Formula	Symmetry	Case	observed	Theory	Calculated electronic band gap [eV]
WS2O	P6/mmm	-	-	r2SCAN meta-GGA	0.00
ordered TiTaSe0.25S0.75	I4mm	-	-	PBEsol+DMFT	0.00
Ag2 Mg2 P4 Sr3	P-3m1	under biaxial strain of +2% in the (10-10) plane	-	DFT-LDA	0.21
α-cristobalite GeO2	P41212	-	GeO2 (rutile, P42/mnm): band gap = 4.6 eV (single crystal, spectroscopic ellipsometry)	HSE06 hybrid DFT	5.55
Hf1 Se6 Sn1 Zr1	R3	-	-	r2SCAN+rVV10	0.29
C1 Ge2 Sn3	I-4m2	[001] axis strained uniaxially by +1%	-	r2SCAN meta-GGA	0.00
Ca2 Cl1 H3	P-3m1	-	-	DFT-LDA	1.24
zinc monoselenide	R3m	-	ZnSe (zincblende, F-43m): band gap = 2.67 eV	HISS+SOC	2.75
vanadium diphosphide	P6/mmm	-	-	HSE06 hybrid DFT	0.00
Co1 Hf1 Ni1 Sc1	Amm2	-	-	r2SCAN meta-GGA	0.00
ScGaN2	Pmmn	-	-	revPBE0+SOC	3.40
As1 B2 P1	Pmc21	under biaxial strain of -1.2% in the (001) plane	-	HSE06 hybrid DFT	1.54
sulfuryl dichloride	Fdd2	-	-	rVV10	3.31
Ir1 La2 Rh1	Fm-3m	-	-	HSEsol+SOC	0.00
ordered GaSe0.75S0.25	P63mc	+2.4% biaxial (0001) strain at constant perpendicular cell length	-	r2SCAN+D3(BJ)	1.11
H6 K2 O6 Pb1	R-3	-	-	HSE06 hybrid DFT	3.79